When a Mg$_4$Rh$_3$Cu(100) slab (I4/mmm, tetragonal) (film 8.7 angstroms in thickness) is calculated with r2SCAN+rVV10 (remark: doubtful: it includes the strain energy of another functional's geometry), the surface energy per unit area is 1.73 J m-2.
We ran DFT (PBEsol) on manganese substituting for ruthenium (MnRu) in La$_5$Ru$_3$Al$_2$ (I2$_1$3, cubic) (1 out of 12) (remark: doubtful) and found that its net spin magnetization integrated over the cell is 0.057 μ_B and its maximum site-projected spin moment is 0.572 μ_B.
When the (110) surface of La5PtZn4 (P4/mmm) (10.5 Å film) is calculated with DFT (r2SCAN), the electronic DOS in a window of about ±0.2 eV centered on the Fermi energy is 0.798 states/eV per atom.
When TiTa2AlC2 (P63/mmc) is calculated with BEEF-vdW, the electronic DOS in a window of about ±0.4 eV centered on the Fermi energy is 0.287 states/eV per atom.
When a neutral Ti vacancy in Ti2TaMo2 (R-3m) (35-atom cell) is calculated with r2SCAN+rVV10, the electronic DOS in a window of about ±0.4 eV centered on the Fermi energy is 1.016 states/eV per atom.
When PbZnO2 (P4mm) is calculated with r2SCAN+rVV10, the lattice parameter along the a axis is 3.972 Å, the unit cell dimension c is 13.05 Å, the ρ$_{calc}$ is 7.371 g/cc, the average nearest-neighbor distance is 2.137 Å and the average interlayer distance d is 13.05 Å.
We ran HSE06+D3 on germanium substituting for boron (GeB) in Be$_2$H$_4$BNO$_3$F$_2$ (R3, rhombohedral) (1 out of 4) and found that its theoretical maximum gap around the Fermi energy is 3.210 eV, its theoretical HOMO-LUMO energy gap ΔE$_{HL}$ is 2.626 eV, its net spin magnetization integrated over the cell is 1 μ_B and its maximum site-projected spin moment is 0.369 μ_B. Experiment gives undoped Be2H4BNO3F2 (R32) an optical gap of 8.12 eV (UV absorption edge).
When the (001) surface of La3FeC3 (Cmcm) (13.6 Å film) is calculated with HSE03, the theoretical electronic band gap is 0.00 eV.
When a CoPt$_2$(001) slab (I4$_1$/amd, tetragonal) (film 22.9 angstroms in thickness) is calculated with MEAM (force field), the surface energy per unit area is 2.26 J m-2.
When a RhAl$_2$(10$\bar{1}$0) slab (P$\bar{6}$2m, hexagonal) (film 6.1 angstroms in thickness) is calculated with hybrid DFT (HSE06), the electronic DOS in a window of about ±0.2 eV centered on the Fermi energy is 0.402 states/eV per atom.
When chlorine substituting for sulfur (ClS) (site 3 of 3) in Hg$_6$S$_5$Te (C2, monoclinic) (1 out of 15) is calculated with rev-vdW-DF2 (remark: doubtful), the substitutional energy is 0.14 eV.
We ran DFT (PBEsol) on BaSrCaPbSe$_4$ (P2/m, monoclinic) and found that its bulk modulus B$_0$ is 47 GPa.
When MnFe2Pd3Ni3 (R32) is calculated with DFT (r2SCAN), the net magnetic moment μ is 1.44 μB per atom.
We ran DFT (PBEsol) on a neutral copper vacancy defect (VCu) in stannite Cu$_2$HgGeTe$_4$ (I$\bar{4}$2m, tetragonal) (calculated in a cell of 32 atoms) and found that its mean outward displacement of first-shell atoms from the defect site is -0.137 Å and its maximum atomic displacement in the host lattice is 0.165 Å.
When LaAg$_4$Sn (F$\bar{4}$3m, cubic) is calculated with DFT (r2SCAN), the lattice parameter along the a axis is 8.026 Å.
When an antifluorite Mg$_2$C(110) slab (film 7.7 angstroms in thickness) is calculated with HISS, the E$_{vac}$ − E$_{CBM}$ is 3.11 eV.
When a Pt$_3$Pd$_7$(100) slab (C2/m, monoclinic) (film 20.6 angstroms in thickness) is calculated with DFT (PBEsol), the surface energy per unit area is 2.20 J m-2.
When RhPd (P3m1, trigonal) is calculated with PET-OMat-S (machine-learned potential), the mean atomic volume is 14.7 Å³ per atom.
We ran rMS-RPBEl on neutral hydrogen at an interstitial site ($\mathrm{H_{i}}$) in Sc$_4$IrNi$_2$ (R$\bar{3}$m, rhombohedral) (calculated in a cell of 28 atoms) and found that its electronic DOS in a window of about ±0.4 eV centered on the Fermi energy is 0.555 states/eV per atom.
When HfTa3Pt4Si4 (Pm) is calculated with DFT (r2SCAN), the ρ$_{calc}$ is 14.62 g/cc, the average nearest-neighbor distance is 2.492 Å, the lattice parameter along the a axis is 6.461 Å, the cell length b is 3.830 Å, the unit cell dimension c is 7.407 Å and the conventional-cell β is 90.23 deg.
We ran hybrid DFT (HSE06) on a (001) slab of Ni$_4$ZnO$_5$ (~7 Å slab cut parallel to the {110} planes of the cubic parent structure) (remark: not the ground state; doubtful) and found that its valence band maximum below the vacuum level is 4.08 eV.
When an In$_4$GaTe$_3$Se$_2$(11$\bar{2}$0) slab (R$\bar{3}$m, rhombohedral) (film 8.4 angstroms in thickness) is calculated with DFT (r2SCAN), the electronic DOS in a window of about ±0.2 eV centered on the Fermi energy is 0.261 states/eV per atom.
We ran hybrid DFT (HSE06) on Y$_6$LuGaO (F$\bar{4}$3m, cubic) (remark: doubtful: it includes the strain energy of another functional's geometry) and found that its ΔE$_f$ is -0.74 eV per atom.
We ran DFT (r2SCAN) on a D03 Ta$_3$W(110) slab (film 9.2 angstroms in thickness) and found that its vacuum work function is 4.82 eV.
We ran vdW-DF-cx on a Ba$_2$CdB$_2$O$_6$(100) slab (C2/m, monoclinic) (film 4.2 angstroms in thickness) and found that its E$_{vac}$ − E$_{CBM}$ is 2.00 eV.
When Ga$_8$N$_3$P$_3$Sb$_2$ (P1, triclinic) is calculated with TASK, the electronic DOS in a window of about ±0.4 eV centered on the Fermi energy is 0.072 states/eV per atom.
When a V$_6$Mo$_2$Mn(001) slab (C2/m, monoclinic) (film 6.3 angstroms in thickness) is calculated with DFT (r2SCAN), the vacuum work function is 3.56 eV.
When an AgAl$_3$(110) slab (P4/nmm, tetragonal) (film 4.1 angstroms in thickness) is calculated with PET-MAD-S 1.6 (machine-learned potential), the surface energy per unit area is 1.07 J m-2.
We ran DFT (PBEsol) on bismuth substituting for cadmium (BiCd) in BeCdGe$_2$As$_4$ (I$\bar{4}$, tetragonal) (1 out of 5) and found that its substitutional energy is 1.88 eV.
When Ag$_2$Cr$_3$TaS$_8$ (P2/m, monoclinic) is calculated with DFT (r2SCAN) (remark: not the ground state), the maximum site-projected spin moment is 2.874 μ_B.
When GaAl$_3$As$_3$Sb (P3m1, trigonal) is calculated with hybrid DFT (HSE06), the ΔE$_f$ is -0.46 eV per atom.
When platinum substituting for palladium (PtPd) in CaPd$_2$NiGa$_4$ (R$\bar{3}$m, rhombohedral) (1 out of 8) is calculated with DFT (PBEsol), the electronic DOS in a window of about ±0.4 eV centered on the Fermi energy is 0.402 states/eV per atom.